Formula & Symmetry & Case & Theory & Remark & Result & measured \\
\hline
CaBi & - & (10$\bar{1}$0)-oriented film, thickness ≈ 13 Å & SG4 & doubtful & density of states within about 0.2 eV of the Fermi energy 0.339 states/eV per atom & - \\
tetragonal Sc$_2$TaCo$_3$ & P4/mmm & - & GGA-PBEsol & - & transverse elastic wave velocity in the polycrystal 2.604 km/s; Debye temperature from elastic constants 355.8 K & - \\
cubic Ni$_4$SnSiO$_8$ & F$\bar{4}$3m & - & PBEsol+U & - & magnetic moment per atom 0.6 μB/atom & - \\
tetragonal Hf$_2$Zr$_2$TiN$_5$ & I4mm & (1 1 0) face, d$_{slab}$ = 9.0 Å & GGA-PBEsol & - & work function 2.3 eV & - \\
tetragonal LaScGa$_2$ & P4/mmm & neutral missing La atom (VLa), 32-atom cell, chemical potentials of the pure elements & r2SCAN+SOC & doubtful: it includes the strain energy of another functional's geometry & energy of formation 1.6 eV & - \\
FeAl2Cd4 & C2/m & - & GGA-PBEsol & - & R at 589 nm 64.67 %; refractive index at a wavelength of 589 nm 4.652; imaginary refractive index (589 nm) 4.551; refractive index at a wavelength of 193 nm 0.418; imaginary refractive index (193 nm) 1.897 & - \\
GaSF & Pnnm & As substituting for S, 1 in 8 & TASK & - & computed widest gap in the density of states around E$_F$ 1.846 eV; computed highest occupied to lowest unoccupied eigenvalue gap 1.846 eV & - \\
orthorhombic CdZnTe$_2$ & Pmc2$_1$ & (1 1 0) face, d$_{slab}$ = 7.7 Å & HSE12 & doubtful: it includes the strain energy of another functional's geometry & surface energy γ 0.2 J/m² & - \\
orthorhombic ScPtGa & Pnma & Sc-site Ti (TiSc), 1 of 8 replaced & GGA-PBEsol & - & ΔE$_{sub}$ 0.9 eV & - \\
orthorhombic InFeIr$_2$O$_7$ & Imma & - & DFT-LDA & not the ground state; doubtful: it includes the strain energy of another functional's geometry & ΔE$_f$ -1.3 eV/atom & - \\
4H-tin(IV) sulfide & - & Sn-site Te (TeSn), 1 of 18 replaced & HSE06+D3(BJ) & - & computed widest gap in the density of states around E$_F$ 1.469 eV; computed highest occupied to lowest unoccupied eigenvalue gap 1.469 eV & undoped SnS2 (4-layer polytype, P63mc): band gap 2.22 eV (optical absorption) \\
monoclinic In$_3$Al$_2$P$_3$Sb$_2$ & Cm & neutral Sb-on-Al antisite (SbAl) (next to 4 P), simulation box of 30 atoms & GGA-PBEsol & - & computed highest occupied to lowest unoccupied eigenvalue gap 0.000 eV & - \\